How well do first-principles methods describe double perovskite Pb2MgTeO6 (Fm-3m)?

Volume
- calculated, MACE-MPA-0 (machine-learned potential): 13.22 Å³/atom
- calculated, CHGNet 0.3.0 (machine-learned potential): 13.16 Å³/atom
- calculated, HSE06+D3: 12.3 Å³/atom
- calculated, SevenNet-l3i5 (machine-learned potential): 13.16 Å³/atom
- calculated, DFT-PBEsol: 12.67 Å³/atom
- calculated, LAK: 13.04 Å³/atom
- calculated, hybrid DFT (HSE06): 12.68 Å³/atom
- calculated, DFT (r2SCAN): 12.73 Å³/atom
- calculated, DFT-PBE: 13.15 Å³/atom
- calculated, r²SCANh: 12.61 Å³/atom
- calculated, the RPA on the volume (on PBE's orbitals): 12.68 Å³/atom
- calculated, r²SCAN+rVV10: 12.56 Å³/atom
- calculated, PET-OMAD-S (machine-learned potential): 13 Å³/atom
- calculated, TPSS: 12.73 Å³/atom
- expt.: 12.72 Å³/atom (diffraction)
- expt.: 12.79 Å³/atom (diffraction)

Lattice constant a
- calculated, DFT-PBE: 8.073 Å
- calculated, DFT (r2SCAN): 7.985 Å
- expt.: 7.994 Å (cubic, powder, 298 K)

Highest zone-center phonon (calculated without LO-TO splitting)
- calculated, hybrid DFT (HSE06): 789 cm⁻¹
- calculated, DFT-PBEsol: 753.6 cm⁻¹
- calculated, CHGNet 0.3.0 (machine-learned potential): 722.9 cm⁻¹
- calculated, PET-OMAD-S (machine-learned potential): 749.4 cm⁻¹
- calculated, DFT (r2SCAN): 769.8 cm⁻¹
- calculated, DFT-PBE: 728.5 cm⁻¹
- expt.: 761 cm⁻¹ (powder, Raman)